First-principles data

crystal; symmetry; case; method; remark; result; observed
PbMgSe2; P3m1; on the lattice of PbCdSe2; PET-MAD-S 1.6+D3(BJ) (machine-learned potential); -; lowest q = 0 optical phonon frequency ν_opt (minus sign if imaginary) 15.08 cm-1; -
orthorhombic tridymite (O2Si); C222_1; -; r²SCAN; -; calculated bandgap 6.2 eV; O2Si (P3221): optical gap = 8.5 eV (the onset of absorption, not the exciton's peak, at 80 K, by optical absorption, on a single crystal)
CdAuSb (cadmium gold antimonide); P4/nmm; -; LDA; -; "density 10.02 g/cm³; ⟨dNN⟩ 2.788 Å; lattice constant a 5.066 Å; cell parameter along the c axis 5.567 Å; average of the 6 shortest interatomic distances from the Cd site 2.925 Å"; -
face-centered cubic Au; -; -; LDA; -; "elastic modulus C44 38.36 GPa; Poisson's ratio (Hill) 0.438; polycrystalline longitudinal elastic wave velocity vl 3.426 km s⁻¹; polycrystalline transverse sound velocity 1.134 km s⁻¹; θD from the mean sound velocity 150.8 K"; C44 = 42.3 GPa (single crystal, 298 K), Poisson's ratio = 0.44 (293 K), longitudinal speed of sound = 3.355 km/s (cubic, 0 K), transverse speed of sound = 1200 m/s (293 K, hard drawn), Debye temperature = 165 K (fcc)
BGaP2; P-6m2; -; rVV10; -; cell volume per atom 21 Å³/atom; -
WZrS4 (tungsten zirconium sulfide); P-3m1; -; r²SCAN+D3(BJ); -; "density 5.567 g/cm³; ⟨dNN⟩ 2.487 Å; lattice constant a 3.353 Å; cell parameter along the c axis 24.71 Å; average of the 6 shortest interatomic distances from the Zr site 2.525 Å"; -
GeNiPt3Si3; Pm; -; LDA; -; electronic DOS in a window of about ±0.2 eV centered on the Fermi energy 0.289 states/eV per atom; -
Sc4Al3N7 (scandium aluminum nitride); Immm; -2.4% biaxial strain in the (001) plane; GGA-PBEsol; doubtful: the gap is so narrow that the bands may be inverted; mh* (harmonic average over directions) 0.417 mₑ; -
Sc4InN5; C2/m; -; LDA; -; mh* (harmonic average over directions) 0.521 mₑ; -
ordered Hf0.5Zr0.5O2; Pmmn; -1% biaxial strain in the (001) plane; PET-MAD-S 1.6 (machine-learned potential); -; cell volume per atom 11 Å³/atom; -
TiSnPt2S8 (titanium tin platinum sulfide); C2/m; +2.4% biaxial strain in the (001) plane; GGA-PBE; -; "lattice constant a 12.15 Å; unit-cell parameter b 7.384 Å; cell parameter along the c axis 7.236 Å; density 5.028 g/cm³; ⟨dNN⟩ 2.438 Å; shortest bond length from Pt to its first coordination sphere 2.410 Å"; -
rock-salt YbSe; Fm-3m; +3% biaxial strain in the (001) plane; GGA-PBEsol; without LO-TO splitting; highest phonon wavenumber at q = 0 (without LO–TO splitting) 148 cm-1; -
Cu2O (copper oxide); Cmcm; -; revPBE; doubtful: it includes the strain energy of another functional's geometry; formation energy from the elements -0.2 eV atom⁻¹; Cu2O (cubic, Pn-3m): formation enthalpy = -168.6 kJ/mol
SSeW; -; freestanding sheet, +4% uniaxial strain along a shortest lattice vector, other dimensions held; r²SCAN; -; "mh* (harmonic average over directions) 1.724 mₑ; strain energy 19.29 meV per atom; uniaxial stress (tension positive) 4.899 N/m"; -
ordered AlAs0.5Sb0.5; R3m; +2.25% shear strain between [1-100] and [0001]; GGA-PBE; without LO-TO splitting; highest phonon wavenumber at q = 0 (without LO–TO splitting) 346 cm-1; -
Mg3Zn2CdO6 (magnesium zinc cadmium oxide); Pm; -2.4% uniaxial strain along [010], other dimensions held; r²SCAN; -; calculated bandgap 1.6 eV; -
NiHfO3 (nickel hafnium oxide); R-3; spins alternating (10-10) planes; GGA-PBE; -; net magnetic moment μ 0.0 Bohr magnetons per atom; -
intermetallic WMo2; Fmmm; -; LDA (VWN); -; "electronic DOS in a window of about ±0.2 eV centered on the Fermi energy 0.584 states/eV per atom; average band velocity magnitude at EF 7.338 10⁵ m/s"; -
ordered Sn0.5Ge0.5O2; Cmmm; -1.5% biaxial strain in the (010) plane; HSE; -; calculated direct gap Eg,dir 2.780 eV; -
GaS (gallium sulfide); -; freestanding sheet; PBE+D3; -; calculated bandgap 2.3 eV; -
N2Nb2O; I4/mmm; at 4.5 GPa; GGA-PBEsol; -; "lattice constant a 3.969 Å; cell parameter along the c axis 9.766 Å; density 4.962 g/cm³; ⟨dNN⟩ 1.955 Å; average of the 5 shortest interatomic distances from the Nb site 2.026 Å"; -
BaCuPbO4; I4mm; +2.25% biaxial strain in the (100) plane, other dimensions held; GGA-PBEsol; -; "electronic DOS in a window of about ±0.2 eV centered on the Fermi energy 0.428 states/eV per atom; strain energy 7.670 meV per atom"; -
intermetallic Ta2Ru3Co3; Pmmm; +6.75% shear strain between [010] and [100]; GGA-PBE; -; "⟨dNN⟩ 2.582 Å; shortest bond length from Co to its first coordination sphere 2.582 Å; maximum first-shell bond length around cobalt 2.763 Å"; -
YGa2; P6/mmm; +3% uniaxial strain along [0001]; MACE-MPA-0 (machine-learned potential); -; cell volume per atom 22 Å³/atom; unstrained YGa2 (P6/mmm): volume = 21.10 Å³/atom (diffraction)
A15 IrNb3; -; -; r²SCAN; -; electronic DOS in a window of about ±0.2 eV centered on the Fermi energy 0.605 states/eV per atom; -
CuBiCl4; C2/m; -; LDA; -; formation energy from the elements -0.8 eV atom⁻¹; -
ordered GeTe0.25Se0.75; R3m; -; GGA-PBE; -; formation energy from the elements -0.2 eV atom⁻¹; -
MoCrSb4 (molybdenum chromium antimonide); P2; on the lattice of MoCrBi4; LDA; -; net magnetic moment μ 0.0 Bohr magnetons per atom; -
Ta8N5 (tantalum nitride); Cmmm; -; PET-OMat-S (machine-learned potential); -; cell volume per atom 13 Å³/atom; -
Ga4Al3As7 (gallium aluminum arsenide); Cm; -1.2% biaxial strain in the (100) plane; MACE-MPA-0 (machine-learned potential); -; cell volume per atom 23 Å³/atom; -
Hf3S2Se8V2; P3m1; -; PET-OMat-S (machine-learned potential); doubtful: it includes the strain energy of another functional's geometry; formation energy from the elements -1.0 eV atom⁻¹; -
intermetallic FePd; R-3m; -; LDA; -; net magnetic moment μ 1.6 Bohr magnetons per atom; Fe0.5Pd0.5 (alloy, Fm-3m): saturation moment per atom = 1.586 μB